Computed values

With HSE, we obtain for ordered CdGe₀.₅Si₀.₅As₂ (I-4) (at 1.5 GPa) a calculated bandgap energy of 1.07 eV.
With r²SCAN, we obtain for SnCd₂SeS₃ (Cm) a calculated bandgap energy of 1.92 eV.
With DSH, we obtain for CaHfF6 (C2/m) a calculated bandgap energy of 14.06 eV.
Calculations on W2IrNi (Pmm2) with HISS yield a calculated bandgap energy of 0.00 eV.
Calculations on ilmenite-type MgGeO3 (R-3) (-1% uniaxial strain along [0001]) with AM05 yield a calculated bandgap energy of 4.03 eV. As measured, unstrained MgGeO3 (Pbca) has an optical gap of 5.68 eV (polycrystal, 295 K, diffuse reflectance).
With LDA, we obtain for Pd3Zn (Pm-3m) (-1.5% biaxial strain in the (001) plane) a calculated bandgap energy of 0.00 eV.
With HSE, we obtain for AlBNP (P3m1) (+1.5% biaxial strain in the (0001) plane) a calculated bandgap energy of 2.21 eV.
With HSE, we obtain for antiperovskite InSc₃N (-1.2% uniaxial strain along [110]) a calculated bandgap energy of 0.00 eV.
With rMGGAC, we obtain for HfPtSSe3 (P3m1) (+4.5% biaxial strain in the (0001) plane, other dimensions held) a calculated bandgap energy of 1.04 eV.
With HSE, we obtain for Ga₅IrSc (P4/mmm) a calculated bandgap energy of 0.00 eV.
Calculations on antifluorite Rb2O (Fm-3m) with LDA yield a calculated bandgap energy of 1.56 eV.
Calculations on TiO2(B) (C2/m) with LDA yield a calculated bandgap energy of 2.71 eV. When TiO2 (C2/m) is measured, the band gap is 3.0 eV (TiO2 (B), n-type).